Computed values

* BaGd$_2$NiO$_5$ [Immm]: r2SCAN+U average volume per atom 14 Å³/atom [lab value: volume = 14.07 Å³/atom (diffraction)]
* RbAuTe$_2$ [P4/mbm]: r2SCAN+rVV10 average volume per atom 35 Å³/atom
* Li2VSiO5 [P4/nmm]: r2SCAN+U average volume per atom 10 Å³/atom [lab value: volume = 9.98 Å³/atom (293 K, diffraction)]
* CaCu5-type GdFe$_5$: r²SCAN average volume per atom 15 Å³/atom [lab value: volume = 14.36 Å³/atom (diffraction)]
* TiWCu [P4/nmm]: DFT-LDA average volume per atom 14 Å³/atom
* LiMg3Ga3 [C2/m]: r²SCAN average volume per atom 19 Å³/atom
* SnNbSe$_2$ [P$\bar{6}$m2]: r2SCAN+rVV10 average volume per atom 23 Å³/atom
* FeTiSbO$_6$ [P4$_2$nm]: r2SCAN+U+rVV10 average volume per atom 11 Å³/atom
* Rb$_2$PbO$_3$ [Cmc2$_1$]: r2SCANh average volume per atom 20 Å³/atom [lab value: volume = 20.34 Å³/atom (diffraction)]
* Mg$_2$Ga$_2$SeS$_4$ [P$\bar{3}$m1]: vdW-DF3-opt2 average volume per atom 21 Å³/atom
* Mo$_4$Ni$_3$ [P6/mmm]: r²SCAN average volume per atom 13 Å³/atom
* ordered CoGa$_{0.5}$Al$_{0.5}$ [P4/mmm]: r²SCAN average volume per atom 12 Å³/atom
* Th$_5$BS$_4$ [I4/m]: r²SCAN average volume per atom 23 Å³/atom
* Ta$_3$AlC [Pm$\bar{3}$m]: r²SCAN average volume per atom 16 Å³/atom
* Na3Ag2In9 [Immm]: r²SCAN average volume per atom 25 Å³/atom
* Ho$_2$TeSe$_2$ [Immm]: HSE average volume per atom 32 Å³/atom